crystal & space group & theory & result & measured \\
\hline
SrSn₂Se₄ & I222 & r2SCAN+rVV10 & average volume per atom 29.4 Å3/atom & SrSn2Se4 (Fdd2): volume 28.99 Å³/atom (293 K, diffraction) \\
barium tetrahydroaluminate & R3̄m & DFT (r2SCAN) & electron effective mass m* 0.47 m_0 & - \\
La4NiZn & F-43m & DFT (r2SCAN) & L* value 85; CIE a* -1; colour coordinate b* 6; chroma (C*_ab) 6 & - \\
KPb₂IO₆ & P2₁/c & DFT (r2SCAN) & calculated minimum vertical gap between the valence and conduction bands 3.57 eV; calculated electronic band gap E_g with SOC included 3.29 eV & - \\
K4BaV2S8 & Ibam & r2SCAN+rVV10 & elastic stiffness C11 50.0 GPa; elastic stiffness C12 12.2 GPa; elastic stiffness C13 16.8 GPa; elastic stiffness C22 41.3 GPa; elastic stiffness C23 15.7 GPa; elastic stiffness C33 49.9 GPa & - \\
lanthanum fluorosulfide & P6̄m2 & DFT (r2SCAN) & La–F nearest-neighbor distance 2.39 Å; La–S nearest-neighbor distance 3.13 Å & - \\
LaTi₂Ir₂ & I4/mmm & DFT (r2SCAN) & K_0 142 GPa & - \\
Ti₅Sn₃P & P6₃/mcm & DFT (r2SCAN) & L* value 74; CIE a* 5; colour coordinate b* 1; chroma (C*_ab) 5 & - \\
Sr₃Pd₃In & Cmcm & DFT (r2SCAN) & EFG tensor eigenvalue V_zz for In 15.6 ×10²¹ V/m²; η_Q(In) 0.28; In quadrupolar coupling constant C_Q (absolute value) 290 MHz; highest In NQR frequency 48.1 MHz & - \\
Gd2Mn3Sb4S12 & P-1 & DFT (r2SCAN) & Gd spin moment magnitude (with SOC) 6.96 μB; Mn spin moment magnitude (with SOC) 4.23 μB & - \\
ordered BaPdSb₀.₅As₀.₅ & P6̄m2 & r2SCAN+rVV10 & barium 5d density of states at the Fermi energy per eV per barium atom 0.30; palladium 4d density of states at the Fermi energy per eV per palladium atom 0.53; antimony 5s density of states at the Fermi energy per eV per antimony atom 0.023; antimony 5p density of states at the Fermi energy per eV per antimony atom 1.35; arsenic 4s density of states at the Fermi energy per eV per arsenic atom 0.020; arsenic 4p density of states at the Fermi energy per eV per arsenic atom 0.75 & - \\
SrNi₂Ge₂ & P4/nmm & DFT (r2SCAN) & bulk resistivity times mean free path along the axis where the product is largest 32.2 ×10⁻¹⁶ Ω m² & - \\
ScZnSi & P6₃/mmc & DFT (r2SCAN) & L* value 76; CIE a* 0.00; colour coordinate b* 1; chroma (C*_ab) 2 & - \\
calcium iron hydride & Fm3̄m & DFT (r2SCAN) & average Bader charge of Ca 1.49 e; average Bader charge of Fe 0.34 e; average Bader charge of H -0.55 e & - \\
Li₅Cr₂O₈ & P1̄ & r2SCAN+U & formation energy from the elements -2.08 eV per atom & - \\
Na3Sc2(BO3)3 & R-3c & DFT (r2SCAN) & DOS effective mass m_d* of the conduction band 0.62 m_0; effective density of states in the conduction band at 300 K 1.2e+19 per cm³; energy offset of the second conduction band from the first 0.80 eV; effective mass (holes) 2.3 m_0; hole DOS mass m_dh 2.3 m_0; effective density of states in the valence band at 300 K 8.8e+19 per cm³ & - \\